Calculated properties

PET-OMat-S (machine-learned potential) gives Ca2MgNiO6 [P4/mmm] (remark: without LO-TO splitting) a highest phonon wavenumber at q = 0 (without LO–TO splitting) of 715 cm^-1.
SevenNet-l3i5 (machine-learned potential) gives Cu3Zn [Pm-3m] (remark: without LO-TO splitting) a highest phonon wavenumber at q = 0 (without LO–TO splitting) of 240 cm^-1.
DFT-PBE gives rock-salt zirconium carbide [Fm-3m] (remark: without LO-TO splitting) a highest phonon wavenumber at q = 0 (without LO–TO splitting) of 419 cm^-1. In experiments on it, the zone-centre TO phonon is 13 THz (zone-centre optical mode, TO and LO not distinguished).
DFT-PBEsol gives CoAl3 [Pm-3m] (+1.2% uniaxial strain along [111]) (remark: without LO-TO splitting) a highest phonon wavenumber at q = 0 (without LO–TO splitting) of 415 cm^-1.
PET-OMat-S (machine-learned potential) gives ordered SnS0.5Se0.5 [R-3m] (ε_biax = -1.5% in the (11-20) plane, all other strains zero) (remark: without LO-TO splitting) a highest phonon wavenumber at q = 0 (without LO–TO splitting) of 178 cm^-1.
PBE+D2 gives TiSiC2 [P3m1] (remark: without LO-TO splitting) a highest phonon wavenumber at q = 0 (without LO–TO splitting) of 731 cm^-1.
DFT (LDA) gives ordered Si0.5Ge0.5 [R-3m] (remark: without LO-TO splitting) a highest phonon wavenumber at q = 0 (without LO–TO splitting) of 479 cm^-1. In experiments on Si0.5Ge0.5 (diamond-type random alloy, Fd-3m), the highest zone-centre phonon is 490 cm⁻¹ (film, 300 K, Raman scattering).
DFT-PBEsol gives cubic sodium selenoantimonate (+1% isotropic strain within the (001) plane) (remark: without LO-TO splitting) a highest phonon wavenumber at q = 0 (without LO–TO splitting) of 245 cm^-1.